First-principles data

## Sc2Mg2AuHgZn2 (P-4m2)
r2SCAN results
unscreened free-electron (Drude) plasma energy: 4.86 eV
minimum unscreened plasma energy over polarizations: 4.62 eV
lowest plasmon excitation energy: 12.30 eV
Q_LSP (−ε′/ε″) at 633 nm: 0.24
absorptance averaged over the solar spectrum in the opaque limit: 40 %
daylight transmission at 10 nm thickness: 40 %

## TiNb5Ru10B4 (P4/m)
r2SCAN results
unscreened free-electron (Drude) plasma energy: 2.78 eV
minimum unscreened plasma energy over polarizations: 1.48 eV
lowest plasmon excitation energy: 22.99 eV
absorptance averaged over the solar spectrum in the opaque limit: 44 %
daylight transmission at 10 nm thickness: 10 %
spectral width of the hyperbolic regime: 0.00 eV

## HfAu2Zn3 (P6/mmm, No. 191)
r2SCAN results
unscreened free-electron (Drude) plasma energy: 4.72 eV
minimum unscreened plasma energy over polarizations: 3.85 eV
lowest plasmon excitation energy: 9.68 eV
Q_LSP (−ε′/ε″) at 633 nm: 0.19
absorptance averaged over the solar spectrum in the opaque limit: 40 %
daylight transmission at 10 nm thickness: 28 %

## SrMg2Ag9 (R-3m)
r2SCAN results
unscreened free-electron (Drude) plasma energy: 5.59 eV
minimum unscreened plasma energy over polarizations: 5.03 eV
lowest plasmon excitation energy: 6.33 eV
Q_LSP (−ε′/ε″) at 633 nm: 3.4
absorptance averaged over the solar spectrum in the opaque limit: 15 %
daylight transmission at 10 nm thickness: 47 %

## quaternary Heusler MnFeCoGe
r2SCAN results
unscreened free-electron (Drude) plasma energy: 6.00 eV
lowest plasmon excitation energy: 20.58 eV
absorptance averaged over the solar spectrum in the opaque limit: 42 %
daylight transmission at 10 nm thickness: 23 %
⟨ε2^inter⟩ (800–2500 nm): 14

## Sc2AgSi2 (P4/mbm, No. 127)
r2SCAN results
unscreened free-electron (Drude) plasma energy: 3.66 eV
minimum unscreened plasma energy over polarizations: 3.50 eV
lowest plasmon excitation energy: 15.67 eV
absorptance averaged over the solar spectrum in the opaque limit: 49 %
daylight transmission at 10 nm thickness: 28 %
spectral width of the hyperbolic regime: 0.00 eV

## La2Pd3PtSb4 (P-4m2)
r2SCAN results
unscreened free-electron (Drude) plasma energy: 3.83 eV
minimum unscreened plasma energy over polarizations: 2.99 eV
lowest plasmon excitation energy: 14.00 eV
absorptance averaged over the solar spectrum in the opaque limit: 45 %
daylight transmission at 10 nm thickness: 28 %
spectral width of the hyperbolic regime: 0.00 eV

## Ti (Fmmm, No. 69)
r2SCAN results
unscreened free-electron (Drude) plasma energy: 4.78 eV
minimum unscreened plasma energy over polarizations: 4.41 eV
lowest plasmon excitation energy: 8.77 eV
Q_LSP (−ε′/ε″) at 633 nm: 0.10
absorptance averaged over the solar spectrum in the opaque limit: 42 %
daylight transmission at 10 nm thickness: 34 %
lab value: Ti (P63/mmc): plasma energy 2.52 eV (Drude fit by eye to infrared optical constants)

## Zr2CuAl (Amm2, No. 38)
r2SCAN results
unscreened free-electron (Drude) plasma energy: 3.73 eV
minimum unscreened plasma energy over polarizations: 2.62 eV
lowest plasmon excitation energy: 15.82 eV
absorptance averaged over the solar spectrum in the opaque limit: 45 %
daylight transmission at 10 nm thickness: 32 %
spectral width of the hyperbolic regime: 0.00 eV

## Ba4Mg6F19 (I23, No. 197)
r2SCAN results
unscreened free-electron (Drude) plasma energy: 1.56 eV
lowest plasmon excitation energy: 1.19 eV
spectral width of the transmission window above the plasmon: 8.66 eV
absorptance averaged over the solar spectrum in the opaque limit: 86 %
daylight transmission at 10 nm thickness: 93 %
⟨ε2^inter⟩ (800–2500 nm): 1.5

## Y4Pd3Si (Pmm2, No. 25)
r2SCAN results
unscreened free-electron (Drude) plasma energy: 3.19 eV
minimum unscreened plasma energy over polarizations: 1.86 eV
lowest plasmon excitation energy: 12.82 eV
Q_LSP (−ε′/ε″) at 633 nm: 0.18
absorptance averaged over the solar spectrum in the opaque limit: 44 %
daylight transmission at 10 nm thickness: 32 %

## V2WFe (P4/mmm)
r2SCAN results
unscreened free-electron (Drude) plasma energy: 5.05 eV
minimum unscreened plasma energy over polarizations: 4.97 eV
lowest plasmon excitation energy: 15.89 eV
absorptance averaged over the solar spectrum in the opaque limit: 38 %
daylight transmission at 10 nm thickness: 14 %
spectral width of the hyperbolic regime: 0.00 eV

## NbPd6Al (P4/mmm, No. 123)
r2SCAN results
unscreened free-electron (Drude) plasma energy: 2.47 eV
minimum unscreened plasma energy over polarizations: 2.38 eV
absorptance averaged over the solar spectrum in the opaque limit: 37 %
daylight transmission at 10 nm thickness: 10 %
spectral width of the hyperbolic regime: 0.00 eV
⟨ε2^inter⟩ (800–2500 nm): 40

## Mg3Rh4Zn (R-3m, No. 166)
r2SCAN results
unscreened free-electron (Drude) plasma energy: 6.21 eV
minimum unscreened plasma energy over polarizations: 6.02 eV
lowest plasmon excitation energy: 15.55 eV
Q_LSP (−ε′/ε″) at 633 nm: 0.44
absorptance averaged over the solar spectrum in the opaque limit: 32 %
daylight transmission at 10 nm thickness: 38 %

## VMnFe (P3m1, No. 156)
r2SCAN results
unscreened free-electron (Drude) plasma energy: 3.58 eV
minimum unscreened plasma energy over polarizations: 2.93 eV
lowest plasmon excitation energy: 9.77 eV
absorptance averaged over the solar spectrum in the opaque limit: 42 %
daylight transmission at 10 nm thickness: 18 %
spectral width of the hyperbolic regime: 0.00 eV

## Sc3Ge5 (Fdd2, No. 43)
r2SCAN results
unscreened free-electron (Drude) plasma energy: 2.86 eV
minimum unscreened plasma energy over polarizations: 2.15 eV
lowest plasmon excitation energy: 16.61 eV
absorptance averaged over the solar spectrum in the opaque limit: 42 %
daylight transmission at 10 nm thickness: 19 %
spectral width of the hyperbolic regime: 0.00 eV

## Nb4Zn5 (I4/mmm, No. 139)
r2SCAN results
unscreened free-electron (Drude) plasma energy: 3.92 eV
minimum unscreened plasma energy over polarizations: 2.81 eV
lowest plasmon excitation energy: 17.12 eV
absorptance averaged over the solar spectrum in the opaque limit: 43 %
daylight transmission at 10 nm thickness: 22 %
spectral width of the hyperbolic regime: 0.00 eV

## La2RhIr3Sn4 (P-4m2, No. 115)
r2SCAN results
unscreened free-electron (Drude) plasma energy: 3.65 eV
minimum unscreened plasma energy over polarizations: 2.08 eV
lowest plasmon excitation energy: 14.34 eV
absorptance averaged over the solar spectrum in the opaque limit: 44 %
daylight transmission at 10 nm thickness: 30 %
spectral width of the hyperbolic regime: 0.00 eV

## SrAg4Al4 (I4/m)
r2SCAN results
unscreened free-electron (Drude) plasma energy: 3.39 eV
minimum unscreened plasma energy over polarizations: 2.88 eV
lowest plasmon excitation energy: 11.07 eV
Q_LSP (−ε′/ε″) at 633 nm: 0.10
absorptance averaged over the solar spectrum in the opaque limit: 39 %
daylight transmission at 10 nm thickness: 17 %

## YAg3Ga3 (P2_1/m, No. 11)
r2SCAN results
unscreened free-electron (Drude) plasma energy: 3.79 eV
minimum unscreened plasma energy over polarizations: 2.92 eV
lowest plasmon excitation energy: 12.76 eV
Q_LSP (−ε′/ε″) at 633 nm: 0.20
absorptance averaged over the solar spectrum in the opaque limit: 34 %
daylight transmission at 10 nm thickness: 16 %

## Ca3PdPt6B2 (R-3m, No. 166)
r2SCAN results
unscreened free-electron (Drude) plasma energy: 3.30 eV
minimum unscreened plasma energy over polarizations: 2.86 eV
Q_LSP (−ε′/ε″) at 633 nm: 0.52
absorptance averaged over the solar spectrum in the opaque limit: 39 %
daylight transmission at 10 nm thickness: 30 %
spectral width of the hyperbolic regime: 0.00 eV

## BiIn2MoO8 (Cmmm, No. 65)
r2SCAN results
unscreened free-electron (Drude) plasma energy: 2.88 eV
minimum unscreened plasma energy over polarizations: 0.11 eV
lowest plasmon excitation energy: 1.35 eV
interband transition threshold: 1.50 eV
spectral width of the transmission window above the plasmon: 0.15 eV
absorptance averaged over the solar spectrum in the opaque limit: 72 %

## Sr2Ni5Zn12 (R-3m)
r2SCAN results
unscreened free-electron (Drude) plasma energy: 3.74 eV
minimum unscreened plasma energy over polarizations: 3.08 eV
lowest plasmon excitation energy: 12.28 eV
Q_LSP (−ε′/ε″) at 633 nm: 0.41
absorptance averaged over the solar spectrum in the opaque limit: 35 %
daylight transmission at 10 nm thickness: 29 %

## Ca3Zn4Ge4 (Immm, No. 71)
r2SCAN results
unscreened free-electron (Drude) plasma energy: 2.42 eV
minimum unscreened plasma energy over polarizations: 1.33 eV
lowest plasmon excitation energy: 14.56 eV
absorptance averaged over the solar spectrum in the opaque limit: 48 %
daylight transmission at 10 nm thickness: 14 %
spectral width of the hyperbolic regime: 0.12 eV

## FePt (I4_1/amd, No. 141)
r2SCAN results
unscreened free-electron (Drude) plasma energy: 5.83 eV
minimum unscreened plasma energy over polarizations: 5.72 eV
absorptance averaged over the solar spectrum in the opaque limit: 37 %
daylight transmission at 10 nm thickness: 20 %
spectral width of the hyperbolic regime: 0.00 eV
⟨ε2^inter⟩ (800–2500 nm): 37

## BaHg (Pm-3m, No. 221)
r2SCAN results
unscreened free-electron (Drude) plasma energy: 5.02 eV
lowest plasmon excitation energy: 3.64 eV
spectral width of the transmission window above the plasmon: 0.00 eV
Q_LSP (−ε′/ε″) at 633 nm: 0.73
absorptance averaged over the solar spectrum in the opaque limit: 33 %
daylight transmission at 10 nm thickness: 39 %

## Rh2AgSi (P4/mmm, No. 123)
r2SCAN results
unscreened free-electron (Drude) plasma energy: 5.62 eV
minimum unscreened plasma energy over polarizations: 4.68 eV
lowest plasmon excitation energy: 18.21 eV
Q_LSP (−ε′/ε″) at 633 nm: 0.26
absorptance averaged over the solar spectrum in the opaque limit: 40 %
daylight transmission at 10 nm thickness: 29 %

## Hf2Nb3P2 (C2/m, No. 12)
r2SCAN results
unscreened free-electron (Drude) plasma energy: 3.34 eV
lowest plasmon excitation energy: 20.07 eV
absorptance averaged over the solar spectrum in the opaque limit: 44 %
daylight transmission at 10 nm thickness: 22 %
spectral width of the hyperbolic regime: 0.00 eV
⟨ε2^inter⟩ (800–2500 nm): 39

## Ni9Ga2Te (P4/mmm, No. 123)
r2SCAN results
unscreened free-electron (Drude) plasma energy: 2.59 eV
minimum unscreened plasma energy over polarizations: 1.49 eV
lowest plasmon excitation energy: 17.63 eV
Q_LSP (−ε′/ε″) at 633 nm: 0.48
absorptance averaged over the solar spectrum in the opaque limit: 35 %
daylight transmission at 10 nm thickness: 21 %

## Sr3Mg5Zn6 (Immm)
r2SCAN results
unscreened free-electron (Drude) plasma energy: 4.01 eV
minimum unscreened plasma energy over polarizations: 3.50 eV
lowest plasmon excitation energy: 10.39 eV
Q_LSP (−ε′/ε″) at 633 nm: 0.70
absorptance averaged over the solar spectrum in the opaque limit: 31 %
daylight transmission at 10 nm thickness: 28 %

## MgPd5Sb (P4/mmm, No. 123)
r2SCAN results
unscreened free-electron (Drude) plasma energy: 4.81 eV
minimum unscreened plasma energy over polarizations: 4.47 eV
Q_LSP (−ε′/ε″) at 633 nm: 0.38
absorptance averaged over the solar spectrum in the opaque limit: 37 %
daylight transmission at 10 nm thickness: 22 %
spectral width of the hyperbolic regime: 0.00 eV

## ScIrAl5 (P4/mmm)
r2SCAN results
unscreened free-electron (Drude) plasma energy: 4.70 eV
minimum unscreened plasma energy over polarizations: 3.65 eV
lowest plasmon excitation energy: 16.79 eV
absorptance averaged over the solar spectrum in the opaque limit: 44 %
daylight transmission at 10 nm thickness: 22 %
spectral width of the hyperbolic regime: 0.00 eV